BaSrHf2O6 (P4/mmm) / DFT-PBEsol / calculated smallest valence-to-conduction band gap at the same k-point 3.817 eV
BiBa₂ (I4/mmm, No. 139), +2% biaxial strain parallel to (001) / RPBE / density of states within about 0.2 eV of the Fermi energy 0.542 states/eV per atom
InBNP (P3m1, No. 156), under 8 GPa pressure / DFT-PBEsol / relative volume change -5.168 %
Cd₄SeTe₃ (I4̄2m, No. 121), with the lattice vectors of Hg₄SeTe₃ / DFT-PBEsol / hole eff. mass (directional harmonic avg.) 0.128 m0
MoH (P4₂/mmc, No. 131), with the lattice vectors of TiH / rev-vdW-DF2 / density of states within about 0.2 eV of the Fermi energy 0.683 states/eV per atom / mean Fermi speed 4.387 10⁵ m/s
TaTi₂ (P3m1, No. 156) / EAM (force field) / volume 17.9 A^3/atom
trigonal Te, -2% biaxial strain parallel to (0001) / PBE+D3(BJ) (remark: without LO-TO splitting) / highest Γ-point phonon frequency 126 cm^-1 [measured: unstrained Te (crystalline tellurium (helical chains), P3121): highest zone-centre phonon 144 cm⁻¹ (Raman spectroscopy)]
AlInCu₂O₄ (P3̄m1, No. 164), with the lattice vectors of Cu₂GaAlO₄ / SevenNet-l3i5+D3(BJ) (machine-learned potential) / wavenumber of the lowest-lying optical phonon at the Brillouin zone centre (negative if imaginary) 21.65 cm^-1